Simulation summary

| Compound | Symmetry | measured | Method | Result |
|---|---|---|---|---|
| BiO₄Ta | #88 | BiO4Ta (Pnna): volume 13.72 Å³/atom (diffraction) | DFT-HSE06 | volume 13.3 Å^3/atom |
| SnSr₂ | #62 | volume 37.95 Å³/atom (diffraction) | DFT-PBE | volume 38.6 Å^3/atom |
| CdCr5S8 | I-4m2 | - | DFT-r2SCAN | maximum on-site magnetic moment 3.29 μB; volume magnetization μ_0M 0.71 T; min(E_non-FM) − E_FM 5 meV per magnetic atom |
| MnPRu | #62 | - | DFT-r2SCAN | net spin moment 0.00 μ_B/atom |